{"formula": "trigonal RbNaNb2Se4 (rubidium sodium niobium selenide)", "sg": "P-3m1", "xc": "HSE06 with spin-orbit coupling where it matters, over all directions", "electron effective mass [m_0]": 0.87}
{"formula": "monoclinic InZnCdOF5", "sg": "Pc", "xc": "r²SCAN+rVV10, without spin-orbit coupling, over all directions", "electron effective mass [m_0]": 0.39}
{"formula": "stibnite-type Bi2S3", "case": "carriers: electrons", "experimental value": "electron mass 0.76 m_e (polycrystal, 3.4e+19 carriers per cm³, 295 K)", "xc": "HSE06 with spin-orbit coupling where it matters", "electron effective mass [m_0]": 0.66}
{"formula": "tetragonal CaPbSe2 (calcium lead selenide)", "sg": "P4/mmm", "xc": "HSE06 with spin-orbit coupling where it matters", "electron effective mass [m_0]": 0.07}
{"formula": "rhombohedral InZnPS", "sg": "R3m", "xc": "HSE06 with spin-orbit coupling where it matters, over all directions", "electron effective mass [m_0]": 0.17}
{"formula": "Sn2OF2", "sg": "C2/m", "xc": "r2SCAN", "electron effective mass [m_0]": 1.08}
{"formula": "monoclinic ZrTeSe2", "sg": "P21/m", "case": "carriers: both", "xc": "HSE06 with spin-orbit coupling where it matters", "electron effective mass [m_0]": 0.23}
{"formula": "chalcopyrite-type SnZnP2", "xc": "HSE06 with spin-orbit coupling where it matters", "electron effective mass [m_0]": 0.12}
{"formula": "tetragonal MgSr2H4F2", "sg": "I4/mmm", "xc": "r²SCAN, without spin-orbit coupling, over all directions", "electron effective mass [m_0]": 0.51}
{"formula": "Zn4Ga2As3I5", "sg": "Pmm2", "xc": "r²SCAN, without spin-orbit coupling, over all directions", "electron effective mass [m_0]": 0.16}
{"formula": "Pb2CoMnO6", "sg": "R3", "xc": "r²SCAN+U, without spin-orbit coupling, over all directions", "electron effective mass [m_0]": 1.21}
{"formula": "hexagonal KNbS2 (potassium niobium sulfide)", "sg": "P63/mmc", "xc": "r²SCAN+rVV10, without spin-orbit coupling, over all directions", "electron effective mass [m_0]": 0.91}
{"formula": "rhombohedral YCuZn2Te4 (yttrium copper zinc telluride)", "sg": "R3m", "xc": "HSE06 with spin-orbit coupling where it matters, over all directions", "electron effective mass [m_0]": 0.49}
{"formula": "hexagonal SnP2O7", "sg": "P63/m", "xc": "r2SCAN", "electron effective mass [m_0]": 0.61}
{"formula": "Li2CaSnS4", "sg": "I-42m", "xc": "HSE06 with spin-orbit coupling where it matters, over all directions", "electron effective mass [m_0]": 0.55}
{"formula": "triclinic Mg4TiN4 (magnesium titanium nitride)", "sg": "P-1", "xc": "r²SCAN, without spin-orbit coupling, over all directions", "electron effective mass [m_0]": 0.49}